Simulation summary

Formula; Space group; Theory; Remark; Result; experiment
PrAu2In4; Pnma; r²SCAN; -; "colour CIELAB (L*) 84; colour CIELAB (a*) 0.00; colour CIELAB (b*) -2; colour CIELAB (C*) 2"; -
Ti3WGa2; P4/mmm; r²SCAN; -; states at Fermi level with spin-orbit coupling 0.48 per eV per atom; -
Tl4MnPu3O12; Im-3m; r²SCAN; -; "nearest neighbours (Pu–O) 1.97 Å; nearest neighbours (Mn–O) 2.26 Å; nearest neighbours (Tl–O) 3.00 Å"; -
Ba5Sb2O2; P4/mmm; r²SCAN+rVV10; -; "hole mass (in the ab plane) 0.28 m_e; hole mass (along c) 0.61 m_e"; -
Tl2VBr5; Cmcm; r²SCAN+U+rVV10; -; "largest spin moment within a sphere 1.86 μB; best other order less best altermagnet -1.3 meV per magnetic atom"; -
YAgGa5; P4/mmm; r²SCAN; -; resistivity times mean free path along worst axis 16.5 ×10⁻¹⁶ Ω m²; -
Ag2Cr2GeS6; C2/m; r²SCAN; -; "nearest neighbours (Ag–S) 2.36 Å; nearest neighbours (Cr–S) 2.38 Å; nearest neighbours (Ge–S) 2.39 Å"; -
GdTc3O12; R3c; r²SCAN; -; "field gradient Vzz (Gd) 11.7 ×10²¹ V/m²; field gradient's asymmetry (Gd) 0.00; quadrupole coupling size (Gd) 358 MHz; highest NQR line (Gd) 179 MHz; field gradient Vzz (Tc) -2.66 ×10²¹ V/m²; field gradient's asymmetry (Tc) 0.99"; -
NaRuH2Cl8; C2/m; r²SCAN+rVV10 shifted to the HSE06 gap; -; "refractive index at 589 nm (at 5° from c) 2.56; refractive index at 589 nm (nearly perpendicular to the bc plane) 3.13; refractive index at 589 nm (along b) 2.98"; -
TmSb; Fm-3m; HSE06; 4f levels left out; calculated band gap 0.00 eV; -
La2C; Cmce; r²SCAN+rVV10; -; states at the Fermi level 0.60 per eV per atom; -
cubic Laves phase ThMg2; -; r²SCAN; -; volume 26.1 Å³/atom; volume 26.23 Å³/atom (diffraction)
Ta4MnCo; I422; r²SCAN; -; volume 15.8 Å³/atom; -
Zn2Ga4Al3; P3m1; r²SCAN; -; "interband ε2 (0.5 eV) 337; interband ε2 (0.75 eV) 141; interband ε2 (1 eV) 72; interband ε2 (1.25 eV) 47; interband ε2 (1.5 eV) 27; interband ε2 (2 eV) 10"; -
Mn3RhPd12; P4/mmm; r²SCAN; -; "states at the Fermi level per eV per atom of its element (Mn 3d) 0.15; states at the Fermi level per eV per atom of its element (Rh 4d) 1.40; states at the Fermi level per eV per atom of its element (Pd 4d) 0.76"; -
SrPtIn; Pnma; r²SCAN; -; "mean Bader charge (Sr) 1.36 e; mean Bader charge (Pt) -1.58 e; mean Bader charge (In) 0.22 e"; -
Nb4CoNi; P4/mcc; r²SCAN; -; "mean Bader basin volume (Nb) 16.1 Å³; mean Bader basin volume (Co) 14.2 Å³; mean Bader basin volume (Ni) 14.6 Å³"; -
Sc2Rh4ZnIn; P4/mmm; r²SCAN; -; bulk modulus 167 GPa; -
K2NiF4-type Rb2MgF4; I4/mmm; r²SCAN; -; electron effective mass 0.52 m_e; -
bayerite Al(OH)3; P21/c; r²SCAN+rVV10; -; calculated band gap 6.34 eV; -
TlMnRhSe3; Cmcm; r²SCAN; -; "mean Bader charge (Tl) 0.57 e; mean Bader charge (Mn) 1.06 e; mean Bader charge (Rh) 0.30 e; mean Bader charge (Se) -0.64 e"; -
C2H6ClN5; P212121; r²SCAN+rVV10 shifted to the HSE06 gap; -; "refractive index at long wavelengths 1.65; electronic permittivity 2.71; refractive index at 589 nm 1.67; birefringence at long wavelengths 0.045; birefringence at 589 nm 0.047; Abbe number 43"; -
La3Ni2Zn7; R-3m; r²SCAN; -; "reflectance (450 nm) 60 %; reflectance (550 nm) 64 %; reflectance (633 nm) 62 %; reflectance (650 nm) 62 %"; -
Na4CaCl6; Cmcm; r²SCAN; -; "field gradient Vzz (Ca) 2.17 ×10²¹ V/m²; field gradient's asymmetry (Ca) 0.99; quadrupole coupling size (Ca) 2.14 MHz; highest NQR line (Ca) 0.410 MHz"; -